First-principles data

formula; space group; system; method; remark; result; expt.
VCrRbCl6; No. 163; +1.5% equibiaxial strain in (0001), other strain components zero; r2SCAN; -; net magnetization 0.67 μB/atom; -
Al2CuCo; No. 67; -; PBEsol; -; average volume per atom 12.1 Å3/atom; -
Ga3Al3N5P; Pmm2; -0.5% uniaxial strain along [010]; PET-OMat-S (machine-learned potential); -; average volume per atom 12.4 Å3/atom; -
GaBiAg2Se4; No. 1; ordered Cm structure; PET-MAD-S 1.6 (machine-learned potential); -; average volume per atom 22.7 Å3/atom; -
SnInCu6; No. 187; biaxial ε∥ = -0.75%, (0001) plane; PET-OMat-S (machine-learned potential); -; "strain-induced change in total energy 0.872 meV per atom; direction-averaged in-plane stress σip (positive for tension) -1.296 GPa"; -
C8H12O4; No. 2; under 8 GPa pressure; HSE06+D3(BJ); -; electron effective mass 2.60 m0; -
InAl2NSb2; Cm; on the lattice of InGa2NSb2; MS-PBEl; -; DOS near EF (about ±0.2 eV) 0.163 states/eV per atom; -
InCdBr3; No. 62; fixed MgInBr3 cell; LDA; -; direction-averaged hole mass mh (harmonic mean) 0.932 m0; -
Ge6S3Se2Te; No. 8; biaxial ε∥ = +2.4%, (001) plane; PET-OMAD-S (machine-learned potential); -; "strain-induced change in total energy 7.059 meV per atom; direction-averaged in-plane stress σip (positive for tension) 2.198 GPa"; -
AgNb2; No. 139; -; r2SCAN; -; "DOS near EF (about ±0.2 eV) 0.649 states/eV per atom; average vF 5.555 10⁵ m/s"; -
BaAu2Si; R3m; -; vdW-DF2; -; "DOS near EF (about ±0.2 eV) 0.554 states/eV per atom; average vF 4.972 10⁵ m/s"; -
C10H2F4O2S; No. 2; under 4 GPa pressure; r2SCAN+D3(BJ); doubtful: two programs disagree under rVV10; "b-axis length 7.643 angstrom; cell parameter along the c axis 10.11 angstrom"; C10H2F4O2S (P-1): b = 7.638 Å (single crystal, 120 K, single-crystal X-ray diffraction, on the paper's own axes)
ordered Pd2Al1.5Ga1.5; No. 7; -; PET-OMAD-S (machine-learned potential); -; lowest zone-center optical phonon frequency (negative if imaginary) 64.51 1/cm; -
CoTa; No. 166; -; r2SCAN+SOC; -; net magnetization 0.81 μB/atom; -
In5GaN5As; Cm; +1% biaxial strain in the (001) plane; r2SCAN; -; "DOS near EF (about ±0.4 eV) 0.061 states/eV per atom; strain-induced change in total energy 1.811 meV per atom; direction-averaged in-plane stress σip (positive for tension) 1.810 GPa"; -
hexagonal zirconium(II) oxide; -; biaxial ε∥ = +0.5%, (0001) plane; PBEsol; -; average volume per atom 12.6 Å3/atom; unstrained ZrO (Fm-3m): volume 12.33 Å³/atom (diffraction)